Computed values

We ran LDA on 2H AlCu3 martensite(100) surface (8.5 Å film) (remark: doubtful: it includes the strain energy of another functional's geometry) and found that its surface energy σ is 1.7 J/m².
When the neutral Hf vacancy (V_Hf) in GeHfO4 [Cmmm, No. 65] (under -0.8% of biaxial strain in the (010) plane (on the ordered crystal's own axes), 24-atom cell) is calculated with RPBE (remark: doubtful: the moment doesn't fit the electron count, so bands are partly filled on this k-mesh), the net spin magnetic moment per cell is 3.66 μB and the largest single-site spin moment (m_max) is 0.766 μB.
We ran SevenNet-l3i5 (machine-learned potential) on Ga3N8Nb3 [P-6, No. 174] and found that its E_f is -0.5 eV atom⁻¹.
When MnP-type GePt [Pnma, No. 62] is calculated with GGA-PBEsol, the lattice constant a is 5.740 angstrom, the lattice constant b is 3.701 angstrom, the c-axis lattice parameter is 6.093 angstrom, the crystal density is 13.74 g/cc, the average nearest-neighbor distance ⟨dNN⟩ is 2.486 angstrom and the smallest interatomic separation is 2.486 angstrom. Measurements on it find a = 5.732, b = 3.701, c = 6.088 Å (diffraction, on the paper's own axes).
We ran PBE+D3(BJ) on a sheet of In3Ga3Se4Te2 [Cm] (1 layer) and found that its hole effective mass (harmonic mean over directions) is 0.269 m_0.
When a K-on-Sr substitution (K_Sr) in SrTl [P4/mmm, No. 123] (under +2.4% of biaxial strain in the (001) plane, 1 in 16) is calculated with GGA-PBE, the electronic density of states near the Fermi level (within about 0.4 eV) is 0.575 states/eV per atom.
When the (111) surface of simple cubic Ge [Pm-3m] (9.2 Å film) is calculated with r²SCAN, the surface energy σ is 0.9 J/m². In the lab, Ge (Fd-3m) shows a surface energy of 1.1 J/m² ((111) face, fracture energy, fracture experiments).
When an ultrathin sheet of BiSSbTe2 [R3m, No. 160] (2 layers) is calculated with HSE, the computed smallest direct gap is 0.633 eV.
We ran PET-OMat-S (machine-learned potential) on CHf4N5Zr2 [Cm, No. 8] and found that its bulk elastic modulus is 242 GPa.
When AuPdSn8(010) surface [C222, No. 21] (5.8 Å film) is calculated with GGA-PBE (remark: doubtful: it includes the strain energy of another functional's geometry), the surface energy σ is 0.4 J/m².
When a W-on-Mo substitution (W_Mo) in MoSe2 [P63/mmc, No. 194] (under -3% of biaxial strain in the (0001) plane, 1 in 8) is calculated with LDA+U, the computed largest energy gap near the Fermi level is 0.789 eV and the computed occupied-unoccupied gap is 0.789 eV. In the lab, undoped MoSe2 (2H, P63/mmc) shows a band gap of 1.1 eV (bulk, indirect).
When an As-on-S substitution (As_S) (site 2 of 4) in MoS4Ti [R3m, No. 160] (1 in 16) is calculated with rev-vdW-DF2, the energy of substitution is 2.2 eV.
We ran r²SCAN on Hf5N6Zr [C2/m, No. 12] and found that its electronic density of states near the Fermi level (within about 0.4 eV) is 0.291 states/eV per atom.
We ran HSE06@PBE on Cd3SeTe2(100) surface [Imm2, No. 44] (9.0 Å film) and found that its computed smallest direct gap is 2.160 eV.
We ran r2SCAN+D3(BJ) on BiSbTe3 [Cm] and found that its E_f is -0.1 eV atom⁻¹.
We ran revPBE on InAg [P4/mmm] and found that its electronic density of states near the Fermi level (within about 0.4 eV) is 0.346 states/eV per atom.
We ran optB88-vdW on a Mo-on-W substitution (Mo_W) in NbSe2Te2W [P3m1, No. 156] (1 in 4) (remark: doubtful: it includes the strain energy of another functional's geometry) and found that its energy of substitution is -0.4 eV.
We ran GGA-PBEsol on NbW4 [Fmmm, No. 69] and found that its electronic density of states near the Fermi level (within about 0.2 eV) is 0.412 states/eV per atom.
We ran r²SCAN on ThCr2Si2-type Ir2Si2Y(100) surface (10.0 Å film) and found that its WF is 4.5 eV.
We ran GGA-PBE on LiF [Fm-3m] and found that its computed largest energy gap near the Fermi level is 9.220 eV and its computed occupied-unoccupied gap is 9.220 eV. Experiment gives it a band gap of 13.7 eV (rock salt, mostly low-temperature values).
We ran GGA-PBEsol on In3Ni2(10-10) surface [P-3m1, No. 164] (11.3 Å film) and found that its electronic density of states near the Fermi level (within about 0.2 eV) is 0.499 states/eV per atom.
When a Ta-on-Hf substitution (Ta_Hf) in tetragonal HfO2 (under +0.5% of biaxial strain in the (001) plane, 1 in 8) is calculated with GGA-PBE, the net spin magnetic moment per cell is 1 μB and the largest single-site spin moment (m_max) is 0.987 μB.
We ran SevenNet-0 (machine-learned potential) on bcc In and found that its atomic volume is 28 A^3/atom. When In (I4/mmm) is measured, the volume is 25.49 Å³/atom (diffraction).
When ordered Sc0.5In0.5N(110) surface [P4/mmm, No. 123] (4.6 Å film) is calculated with GGA-PBE (remark: doubtful: it includes the strain energy of another functional's geometry), the surface energy σ is 0.9 J/m².
When NTiZr [Pmn21, No. 31] is calculated with PET-MAD-S 1.6 (machine-learned potential), the lowest zone-centre optic mode frequency (negative when imaginary) is 101.5 cm-1.
When a Mo-on-Nb substitution (Mo_Nb) in NbS4Sb [P-6m2, No. 187] (1 in 4) is calculated with r²SCAN, the electronic density of states near the Fermi level (within about 0.4 eV) is 0.449 states/eV per atom.
We ran GGA-PBE on a Nb-on-Ta substitution (Nb_Ta) in AlO6Pb2Ta [P4/mmm, No. 123] (1 in 4) and found that its lattice constant a is 3.986 angstrom, its c-axis lattice parameter is 7.903 angstrom, its average distance from the impurity site to the 6 nearest atoms is 1.993 angstrom and its ΔV/V (per-atom volumes) is -0.078 %.
When the neutral Hf vacancy (V_Hf) in CHfN3Ti3 [R3m, No. 160] (32-atom cell, from the pure elements) is calculated with optB86b-vdW (remark: doubtful: it includes the strain energy of another functional's geometry), the E_f is 5.2 eV.
We ran HSE06@PBE on zinc-blende AlN(110) surface (4.6 Å film) and found that its computed smallest direct gap is 3.421 eV. When AlN (F-43m) is measured, the smallest direct gap is 5.93 eV (film, spectroscopic ellipsometry).
When In4Te3(10-11) surface [R-3m, No. 166] (11.1 Å film) is calculated with GGA-PBEsol, the surface energy σ is 0.4 J/m².
We ran GGA-PBEsol on HfN3Zr2(010) surface [Immm, No. 71] (6.8 Å film) and found that its WF is 2.3 eV.
When a film with its surfaces parallel to the (100) planes of GeTe (about 12 Å thick, with Pb for the outermost Ge) is calculated with LDA, the IP is 4.2 eV.